SOGGA predicts that CuSi2P3 in Imm2 has a cell volume per atom of 17.5 Å³/atom. DFT-LDA predicts that SrSeO4 in I41/a (-0.75% biaxial strain in the (001) plane) has a cell volume per atom of 13.1 Å³/atom. Experiment gives unstrained SrSeO4 (P21/c) a volume of 14.52 Å³/atom (diffraction). DFT-LDA gives Ag4CaSb2 in R-3m a cell volume per atom of 20.8 Å³/atom. rev-vdW-DF2 predicts that TiCu2Ga in P4/mmm has a cell volume per atom of 13.9 Å³/atom. r2SCAN+D3(BJ)-ATM+SOC gives RbAg2RhF6 in R-3 (+1.6% biaxial strain in the (11-20) plane) a cell volume per atom of 16.5 Å³/atom. HISS predicts that ordered PbSe0.2Te0.8 in R3m has a cell volume per atom of 44.0 Å³/atom. r2SCAN+D3(BJ) gives K2Sn2Se5S in P1 a cell volume per atom of 30.1 Å³/atom. DFT (PBEsol) gives CdHgZn5O7 in R3m a cell volume per atom of 13.0 Å³/atom. LAK gives Ag2Si in P4/nmm a cell volume per atom of 18.6 Å³/atom. MACE-MPA-0 (machine-learned potential) predicts that CdZn6S7 in R3m has a cell volume per atom of 21.0 Å³/atom. DFT-LDA predicts that B2AsN in P-4m2 (+1.5% biaxial strain in the (001) plane) has a cell volume per atom of 9.5 Å³/atom. DFT-LDA predicts that PbHg4Se2Te3 in I-4m2 has a cell volume per atom of 32.4 Å³/atom.